Computed values

crystal & symmetry & case & measured & functional & computed VBM–CBM gap [eV] \\
\hline
K2NiF4-type Ca2GeO4 & I4/mmm & - & - & DD-RSH-CAM & 6.62 \\
Sr$_4$PBiS & #107 & P = 2 GPa & - & GGA-PBEsol & 0.58 \\
Zr$_2$Ba$_2$N$_5$ & #123 & cell parameters taken from Ba$_2$Zr$_2$O$_5$ & - & TASK & 0.00 \\
AlMg$_2$Si$_2$ & #71 & - & - & DFT-LDA & 0.00 \\
FeIr2Al4 & I4/mmm & - & - & r²SCAN-L & 0.00 \\
LiAu$_6$Mn & #12 & - & - & PBEsol+DMFT & 0.00 \\
Au$_5$Mo$_3$ & #25 & cell parameters taken from Mo$_3$Pd$_5$ & - & HSE & 0.00 \\
SnZr$_3$Se$_6$Te$_2$ & #1 & - & - & HSE06+D3(BJ) & 0.00 \\
Na2FeC5N6H4O3 & Pnnm & -2% biaxial strain in the (001) plane & unstrained Na2FeC5N6H4O3 (Pnnm): optical gap 2.5 eV (single crystal, along c, 100 K, polarized absorption) & HSE & 4.02 \\
CdSiP$_2$ chalcopyrite & - & - & band gap 2.1 eV (chalcopyrite, 300 K) & evGW0@PBEsol & 1.89 \\
V$_2$Sr$_3$O$_8$ & #166 & -1.5% biaxial strain parallel to (0001) & unstrained V2Sr3O8 (R-3m): band gap 3.45 eV (powder, 295 K, UV-visible diffuse reflectance) & B1WC & 5.24 \\
HfPbK$_2$Se$_4$ & #10 & - & - & GGA-PBEsol & 0.44 \\
AuRbCs$_4$O$_2$S & #123 & - & - & HSE & 2.34 \\
PbHgMg$_4$Se$_4$Te$_2$ & #8 & +3% biaxial strain parallel to (010) & - & HSE & 1.59 \\
AgCuPt$_2$Mn$_4$ & #21 & +3% biaxial strain parallel to (001) & - & PBEsol+DMFT & 0.00 \\
Ge4SnSTe4 & R-3m & - & - & HSE & 0.22 \\
Hf2NbMo3 & R-3m & -1% biaxial strain in the (0001) plane & - & MVS & 0.00 \\
LuNa$_3$Cl$_6$ & #148 & - & - & DD-RSH-CAM & 8.88 \\
ordered Ta$_2$In$_{0.5}$Ga$_{0.5}$ & #12 & +2% biaxial strain parallel to (001) & - & r²SCAN & 0.00 \\
Al$_2$Ga$_3$SbN$_3$As$_3$ & #157 & - & - & DFT-LDA & 0.00 \\
GeBi$_2$Sb$_2$Te$_7$ & #164 & [11-20] axis strained uniaxially by -1.5% & - & HSE06@PBE & 0.48 \\
Pt$_2$Nb$_3$Hf$_3$ & #25 & [010] axis strained uniaxially by -3% & - & rev-vdW-DF2 & 0.00 \\
Al$_2$O$_3$ & #12 & - & Al2O3 (phase not stated): band gap 8.9 eV & HSE & 6.52 \\
Fe3Ir8 & C2/m & +1.12% shear strain between [001] and [010] & - & HSE & 0.00 \\
Nb2SbO7F & Cmmm & +3% biaxial strain in the (001) plane, other dimensions held & - & HSE & 2.62 \\
NiCuBaF$_6$ & #5 & - & - & sX-LDA & 7.31 \\
Hg$_2$Sr$_3$P$_4$ & #12 & +1% biaxial strain parallel to (010) & - & r²SCAN & 0.00 \\
Ga$_4$CoRuSc$_3$ & #174 & -2.4% biaxial strain parallel to (0001) & - & GGA-PBEsol & 0.00 \\
ordered NbSe$_{0.5}$S$_{0.5}$ & #42 & - & - & OFR2 & 0.00 \\
Ni$_3$CoGeSi$_3$ & #146 & - & - & HSE & 0.00 \\
TiSnPtSe6 & P312 & - & - & HSE & 0.86 \\
CuV & #221 & cell parameters taken from VRu & - & HSE & 0.00 \\